Computed values

crystal, space group, system, measured, functional, remark, result
CsLaP2O7, P4/mmm, -, -, GGA-PBE, -, mean atomic volume 12.8 Å³/atom
Ni2TlSe2, "I4/mmm, tetragonal", -, -, DFT-LDA, -, electronic density of states near the Fermi level (within about 0.2 eV) 1.009 states/eV per atom
MgZnO2, P-6m2, -2.25% biaxial strain in the (10-10) plane, -, GGA-PBEsol, -, "direction-averaged hole mass m_h (harmonic mean) 1.004 mₑ; energy difference ΔE with respect to the unstrained lattice 6.336 meV atom⁻¹; average in-plane normal stress (+ tensile, − compressive) -3.982 GPa"
ordered CuIn0.5Ga0.5Se2, "I-4, tetragonal", +2% biaxial strain parallel to (001), -, GGA-PBE, -, mean atomic volume 24.5 Å³/atom
Sc2GaAl3N6, Cm, -, -, optB88-vdW, -, calculated lowest direct bandgap 3.158 eV
ordered W0.5Mo0.5N, "Pnnm, orthorhombic", +1.6% biaxial strain parallel to (001), -, GGA-PBE, -, longest Mo–X distance (X = first-shell neighbor) 2.208 Å; out-of-plane strain ε_⊥ for the (001) orientation -1.152 %
rosiaite-type NiSb2O6, "P-31m, trigonal", -, -, r2SCAN+rVV10, -, mean atomic volume 11.3 Å³/atom
B4SbAs2P, P-42m, -, -, GFN1-xTB (tight binding), -, mean atomic volume 13.6 Å³/atom
Cs2CuInCl6, "P-3m1, trigonal", -, -, PET-OMAD-S (machine-learned potential), -, minimum optical phonon frequency ω_min at the Γ point (imaginary modes negative) -46.51 cm^-1
ordered Ta0.5Nb1.5AsN, "Cm, monoclinic", -, -, GGA-PBEsol, -, formation energy from the elements -0.70 eV/atom
LiMgAuSn, "F-43m, cubic", -, -, PET-OMat-S (machine-learned potential), -, minimum optical phonon frequency ω_min at the Γ point (imaginary modes negative) 93.89 cm^-1
ordered GaTe0.5Se0.5, "P-3m1, trigonal", "P-3m1 configuration, 15% heteroatomic pairs", "GaTe0.5Se0.5 (alloy, monoclinic, C2/m): band gap = 1.8 eV (nanostructure, photoluminescence)", HSE06@PBE, -, calculated band-gap energy 0.69 eV
BiOBr, -, two-dimensional (2D) nanosheet, -, rev-vdW-DF2, -, electron affinity (EA) 5.03 eV
InGaN2, P3m1, -, -, GGA-PBE, -, VRH shear modulus G 69.31 GPa; isotropic Young's modulus in the Voigt–Reuss–Hill (VRH) scheme 178.2 GPa; elastic tensor component C11 231.1 GPa; elastic tensor component C12 92.95 GPa; elastic tensor component C13 79.28 GPa
InGa3Al2N6, "P3m1, trigonal", -1.5% biaxial strain parallel to (0001), -, GGA-PBEsol, -, "direction-averaged hole mass m_h (harmonic mean) 0.691 mₑ; energy difference ΔE with respect to the unstrained lattice 6.708 meV atom⁻¹; average in-plane normal stress (+ tensile, − compressive) -6.104 GPa"
GeTe, -, two-dimensional (2D) nanosheet, -, HSEsol, -, electron affinity (EA) 3.38 eV
ordered Sn0.25Ge0.375Si0.375, "Cm, monoclinic", +1% axial strain in the [100] direction, -, GFN1-xTB (tight binding), -, mean atomic volume 25.2 Å³/atom
Cs3Cl2Br, "Immm, orthorhombic", -1.2% axial strain in the [100] direction, -, vdW-DF-cx, -, electron band mass 0.39 mₑ
LaMnAu2, "P4/mmm, tetragonal", "(001) plane strained biaxially by +2%, remaining dimensions unchanged", -, GGA-PBEsol, -, "electronic density of states near the Fermi level (within about 0.2 eV) 0.703 states/eV per atom; ⟨v_F⟩ 4.188 10⁵ m/s; spin polarisation in the vicinity of the Fermi level -28.31 %; highest spin magnetic moment among all atomic sites 3.984 μ_B; average in-plane normal stress (+ tensile, − compressive) 3.421 GPa"
YInN2, P4/mmm, at 3 GPa, -, GGA-PBE, -, VRH shear modulus G 104.1 GPa; isotropic Young's modulus in the Voigt–Reuss–Hill (VRH) scheme 257.8 GPa; elastic tensor component C11 313.8 GPa; elastic tensor component C12 79.26 GPa; elastic tensor component C13 100.5 GPa; elastic tensor component C33 290.8 GPa
TaWAl10, "P312, trigonal", -, -, GGA-PBE, -, lattice parameter a 4.949 Å; lattice parameter c 8.966 Å; mass density 5.540 g/cc; mean nearest-neighbour (NN) spacing 2.770 Å
MoWO6, P4/mmm, "+1.5% biaxial strain in the (001) plane, other dimensions held", -, GGA-PBEsol, -, "energy difference ΔE with respect to the unstrained lattice 12.31 meV atom⁻¹; average in-plane normal stress (+ tensile, − compressive) 9.113 GPa"
CoPd3Ni2Si3, "P3m1, trigonal", -, -, GGA-PBEsol, -, electronic density of states near the Fermi level (within about 0.2 eV) 0.419 states/eV per atom
diamond-cubic Ge, Fd-3m, -, bulk modulus = 77 GPa (diamond cubic), DFT-LDA, -, bulk modulus B 71 GPa
ordered Ta0.5Nb0.5Ru, "P4/mmm, tetragonal", +3% biaxial strain parallel to (100), -, rSCAN, doubtful, ⟨v_F⟩ 3.939 10⁵ m/s
Pb2BiAsO6, "P4/mmm, tetragonal", -, -, rSCAN, -, electronic density of states near the Fermi level (within about 0.2 eV) 0.153 states/eV per atom
ordered Ta0.5Nb0.5, "Pm-3m, cubic", -, -, GGA-PBE, without LO-TO splitting, maximum zone-center phonon frequency (no LO-TO splitting) 189 cm^-1
Sb2B3N5, "R3m, rhombohedral", under 5 GPa pressure, -, MACE-MPA-0 (machine-learned potential), -, mean atomic volume 10.0 Å³/atom
ordered Sn0.5Ge0.5, "F-43m, cubic", -, -, WC, doubtful, electronic density of states near the Fermi level (within about 0.2 eV) 0.052 states/eV per atom
CsBiO2, "R-3m, rhombohedral", -, -, GW (G₀W₀@PBE), -, calculated band-gap energy 1.31 eV
ordered WS1.5Se0.5, "P-3m1, trigonal", -, -, HSE, doubtful: it includes the strain energy of another functional's geometry, energy difference ΔE with respect to the P3m1 ordered configuration 0.625 meV atom⁻¹
Rb3TaNb2O9, "Cm, monoclinic", -, -, DFT-LDA, -, direction-averaged hole mass m_h (harmonic mean) 1.758 mₑ